Computed values

1. Co9Pd (Amm2, no. 38): PET-OMat-S (machine-learned potential) (remark: without LO-TO splitting) ω_max(Γ) 261 cm^-1
2. TaNbO5 (P2/m, no. 10): r²SCAN lattice parameter a 6.220 Å, length of lattice vector b 3.787 Å, c-axis length 7.341 Å, density 6.797 g/cm³, average nearest-neighbor distance ⟨dNN⟩ 1.952 Å, angle β between the conventional lattice vectors a and c 90.42 °
3. KYSn2O6 (I-42m, no. 121): PBEsol V/N 12.8 A^3/atom
4. PtSn4 (Ccce, no. 68), biaxially strained by +0.5% in the (001) plane: r²SCAN maximum first-shell Pt–neighbour separation r_max 2.818 Å, ε⊥ (normal to the (001) plane) -0.369 %
5. PbGe9 (Imm2, no. 44), -4.5% [100] uniaxial strain: PBE theoretical band gap 0.00 eV
6. rocksalt stannous sulfide (Fm-3m, no. 225): rev-vdW-DF2 V/N 25.5 A^3/atom; vs experiment: volume = 24.39 Å³/atom (diffraction)
7. ordered AlSe0.5S0.5, free-standing 2D crystal, isotropic in-plane strain of -2%: r²SCAN hole effective mass mh* harmonically averaged over directions 2.423 m₀, strain-induced change in total energy 8.473 meV per atom, average in-plane stress (tensile positive) -2.399 N/m
8. ordered Sc0.75In0.25N (Cmmm, no. 65), +1% [001] uniaxial strain: PBE lattice parameter a 6.409 Å, length of lattice vector b 9.130 Å, c-axis length 3.263 Å, density 5.318 g/cm³, average nearest-neighbor distance ⟨dNN⟩ 2.256 Å, shortest In–neighbor distance in the first coordination shell 2.326 Å